PBE gives TaNbC$_{2}$ (P$\bar{6}$m2, no. 187) (at 5 GPa, starting from the P$\bar{6}$m2 structure) a cell length a of 3.678 Å, a c lattice constant of 4.406 Å, a mass per unit volume of 9.581 g/cc, a mean nearest-neighbour distance of 2.124 Å and a smallest separation between any niobium atom and another atom of 2.124 Å.
PBE predicts that body-centered cubic Li has a volume of 20.3 Å³/atom. Measurements on it find a volume of 21.63 Å³/atom (293 K, diffraction).
LDA gives cubic CsO4Cl (F-43m) (-0.5% uniaxial strain along [110]) a conduction-band effective mass of 0.58 m0.
optB88-vdW predicts that CoFe (P2$_{1}$/m, no. 11) has a magnetic moment per atom of 2.11 μB per atom. In experiments on CoFe (Pm-3m), the saturation moment per atom is 2.4 μB (nearly complete atomic order).
PBE gives NaLiTe (P4/nmm, no. 129) a low-frequency dielectric constant of 11.2.
PET-OMat-S (machine-learned potential) predicts that K2TaNbO6 (P4/mmm) (+1.5% uniaxial strain along [100]) has a volume of 13.3 Å³/atom.
PBE+D3(BJ) gives InGaSe$_{2}$ (P6$_{3}$mc, no. 186) ((0001) plane strained biaxially by -1.5%, remaining dimensions unchanged) a mean nearest-neighbour distance of 2.555 Å, a shortest center-to-vertex distance in the Ga coordination polyhedron of 2.498 Å and a maximum first-shell Ga–neighbour separation r$_{max}$ of 2.608 Å.
PBE predicts that ZrTi$_{3}$Si$_{4}$ (Pm, no. 6) has a ⟨d⟩ from the Zr site to its 7 NNs of 2.721 Å.
PBEsol predicts that rutile SnO$_{2}$ (P4$_{2}$/mnm, no. 136) (ε$_{biax}$ = +3.6% in the (001) plane) has a strain energy E$_{s}$ of 25.00 meV/atom and a half-trace of the in-plane stress tensor (compression negative) of 8.899 GPa.
PBEsol gives SrCaCo$_{4}$As$_{4}$ (C2/m, no. 12) a N(E) within ~0.2 eV of E$_{F}$ of 0.621 states/eV per atom, a spin polarization near E$_{F}$ of 17.15 % and a max. atomic spin moment m$_{s}$ of 0.623 Bohr magnetons.
HSE06@PBE gives PbCaHf$_{2}$O$_{6}$ (P4/mmm, no. 123) (pressure: 6 GPa) a theoretical energy band gap of 4.44 eV.
SevenNet-l3i5 (machine-learned potential) predicts that SnSi$_{5}$Ge$_{6}$ (Cm, no. 8) has an E$_{f}$ of 0.04 eV per atom.
GFN1-xTB (tight binding) gives InAl$_{2}$As$_{3}$ (P3m1, no. 156) (uniaxially strained by +0.8% along [0001]) (remark: without LO-TO splitting) a highest optical phonon frequency at Γ of 349 cm⁻¹.
SevenNet-l3i5 (machine-learned potential) predicts that NbRu$_{3}$O$_{8}$ (Cmmm, no. 65) has a lowest ω$_{opt}$(Γ) (< 0 if imaginary) of 114.8 cm⁻¹.
MEAM (force field) predicts that Fe$_{3}$CoNi (Fmm2, no. 42) (ε$_{biax}$ = -3.6% in the (100) plane) has a strain energy E$_{s}$ of 3.079 meV/atom and a half-trace of the in-plane stress tensor (compression negative) of -0.101 GPa.
PBE gives Mg3ZnO4 (Pm-3m) a theoretical E$_{g}$^dir of 3.472 eV.
PBE+D3(BJ) predicts that InGa$_{2}$AlO$_{6}$ (R3, no. 146) (uniaxially strained by -0.75% along [1$\bar{1}$00]) (remark: doubtful) has a hole effective mass (harmonic mean over directions) of 1.652 m0.
revPBE predicts that V$_{3}$PdCu$_{3}$Mg (P4mm, no. 99) (in the V$_{3}$PdCu$_{3}$Zn lattice) has a theoretical energy band gap of 0.00 eV.
mBJ gives Sn8S2Se3Te3 (Pmm2) a theoretical energy band gap of 0.23 eV.
mBJ gives Pb$_{2}$ZrTiO$_{6}$ (P4/mmm, no. 123) a hole effective mass (harmonic mean over directions) of 0.549 m0.
GFN1-xTB (tight binding) gives HfTi$_{3}$N$_{4}$ (P4/mmm, no. 123) (ε$_{biax}$ = +0.5% in the (001) plane) a volume of 9.5 Å³/atom.
revPBE gives a 2D form of BiSb$_{5}$Te$_{9}$ an EA of 4.28 eV.
PBE gives CoIrSi$_{2}$ (P2$_{1}$, no. 4) a ⟨d⟩ from the Ir site to its 13 NNs of 2.664 Å.
PBEsol predicts that Fe$_{2}$CoPt$_{3}$Ni$_{2}$ (Pmm2, no. 25) (ε$_{biax}$ = +0.5% in the (001) plane) has a cell length a of 3.726 Å, a b lattice parameter of 3.738 Å, a c lattice constant of 7.260 Å, a mass per unit volume of 14.34 g/cc, a mean nearest-neighbour distance of 2.582 Å and a shortest center-to-vertex distance in the Pt coordination polyhedron of 2.567 Å.